Calculated properties

rutile tin dioxide (under 8 GPa pressure) was studied in BLYP+D3, where its mean atomic volume equals 12.5 Å³ per atom. Measurements on SnO2 (P42/mnm) at ambient pressure find a volume of 11.92 Å³/atom (diffraction).
Within HSE06@PBE, trigonal Ga2InP3 (P3m1) (-0.75% isotropic strain within the (0001) plane) is found to have a calculated Eg of 1.81 eV.
monoclinic Co2PtNiGe8 (C2/m) was studied in PET-OMat-S (machine-learned potential), where its Hill shear modulus equals 26.95 GPa, its Hill Young's modulus EH equals 75.17 GPa, its ν (Hill average) equals 0.395, its longitudinal wave velocity of the polycrystalline aggregate equals 4.341 km/s, its vt (polycrystal) equals 1.812 km/s and its θD from elastic constants equals 241.8 K.
rhombohedral SnBiSbSe4 (R3m) was studied in rSCAN, where its hole conductivity effective mass (directional harmonic mean) equals 0.174 m₀.
LiCl (P63mc) was studied in HSE06, where its calculated Eg equals 7.13 eV. In the lab, LiCl (Fm-3m) shows a band gap of 9.5 eV (approximate, exciton absorption not clearly separated, optical absorption).
triclinic Be4I5Br3 (P1) was studied in LDA, where its hole conductivity effective mass (directional harmonic mean) equals 3.239 m₀.
tetragonal Zr2TiSiO8 (I-4m2) (+1% isotropic strain within the (001) plane) was studied in PBE, where its elastic strain energy equals 2.119 meV per atom and its mean in-plane normal stress in the tension-positive convention equals 3.103 GPa.
Within RPBE, orthorhombic TiTaSiGe (Pmm2) (+1.6% isotropic strain within the (010) plane) is found to have a D(E) averaged from about 0.2 eV below to about 0.2 eV above EF of 0.498 states/eV per atom.
gamma-Zn3P2O8 was studied in HSE06, where its calculated Eg equals 5.58 eV.
Nb4VN5 (R-3m) was studied in LDA, where its a equals 3.039 angstrom, its c equals 37.31 angstrom, its density equals 8.225 g/cc and its average nearest-neighbor distance equals 2.141 angstrom.
trigonal TlGaSSe (P3m1) ((0001) in-plane biaxial strain of +2.25%, no out-of-plane cell relaxation) was studied in PBE+D3(BJ), where its average nearest-neighbor distance equals 2.565 angstrom, its minimum distance from S to its nearest neighbors equals 2.462 angstrom and its maximum first-shell bond length around sulfur equals 2.606 angstrom.
Within HSE06, tetragonal CsCdIBr2 (P4/mmm) is found to have a calculated smallest direct gap of 1.731 eV.
Within PBEsol, Mg2CdZnSe4 (P4/mmm) (remark: without LO-TO splitting) is found to have a highest Γ-point phonon frequency of 212 cm^-1.
Within PBEsol, cubic Cu3Pt (Fm-3m) is found to have a mean atomic volume of 12.5 Å³ per atom.
ringwoodite (magnesium orthosilicate) was studied in PBE, where its hole conductivity effective mass (directional harmonic mean) equals 2.916 m₀.
hexagonal close-packed ruthenium (+1.5% isotropic strain within the (0001) plane) was studied in PBEsol, where its D(E) averaged from about 0.2 eV below to about 0.2 eV above EF equals 0.784 states/eV per atom, its average Fermi velocity equals 6.810 10⁵ m/s, its elastic strain energy equals 11.53 meV per atom and its mean in-plane normal stress in the tension-positive convention equals 9.737 GPa.